DFT results

We ran r2SCAN on IrPSi (#31) and found that its crystallographic density Dx is 9.146 g/cm3, its average nearest-neighbor distance ⟨dNN⟩ is 2.323 angstrom, its unit cell dimension a is 2.867 angstrom, its b-axis lattice constant is 5.288 angstrom, its lattice parameter c is 6.018 angstrom and its average distance between Si and its 6 nearest neighbours is 2.558 angstrom.
We ran MACE-MPA-0 (machine-learned potential) on As4BeGe2Hg (#82) and found that its G_Hill is 24.00 GPa, its Young's modulus (Voigt–Reuss–Hill average) is 63.76 GPa, its elastic stiffness c11 is 82.67 GPa, its elastic stiffness c12 is 51.32 GPa, its elastic stiffness c13 is 50.54 GPa and its elastic stiffness c33 is 85.94 GPa.
When B19 AuTi is calculated with HISS, the density of states within about 0.4 eV of the Fermi energy is 0.476 states/eV per atom, the spin polarization around the Fermi energy is -6.68 % and the largest single-site spin moment (m_max) is 1.240 Bohr magnetons. In experiments on it, the ordered moment is 0.15 μB (orthorhombic Pmma, for Ti, neutron diffraction).
When BNNb4P2 (#164) (superlattice with 1/1 periodicity) is calculated with PET-OMat-S (machine-learned potential), the bulk modulus is 200 GPa.
We ran r2SCAN on ordered Mg0.5Zn0.5S0.5Se0.25Te0.25 (#6) (superlattice with 2/2 periodicity) and found that its formation energy from the elements is -1.10 eV per atom.
We ran HSE06 on ordered Ba0.5Sr0.5S3 (#7) (superlattice with 2/2 periodicity) (remark: doubtful: the cells may differ in a second way, such as a distortion that only some of them made, so their differences needn't come from the stated change) and found that its average distance between Sr and its 9 nearest neighbours is 3.230 angstrom.
We ran r2SCAN on TaNbN2 (Pbcm) (2 + 2 superlattice) and found that its density of states within about 0.4 eV of the Fermi energy is 0.179 states/eV per atom.
When Co3NiSr4 (#25) is calculated with PBEsol+DMFT, the calculated band gap is 0.00 eV.
We ran HSE06 on wurtzite CdSe (#186) and found that its calculated band gap is 1.59 eV. As measured, CdSe (P63mc) has a band gap of 1.75 eV (hexagonal).
We ran DD-r2SCANH on ordered BaMo0.5W0.5O4 (#82) (superlattice with 1/1 periodicity) and found that its calculated band gap is 7.22 eV.
When InPdPtY (#186) is calculated with r2SCAN, the cell volume per atom is 20.2 A^3/atom.
When Mg2ZnAl2 (P2/m) is calculated with PBEsol (remark: doubtful: the k-mesh, or the interpolation on it, may be too coarse), the unit cell dimension a is 4.525 angstrom, the b-axis lattice constant is 2.919 angstrom, the lattice parameter c is 7.201 angstrom and the β (conventional cell) is 107.3 deg.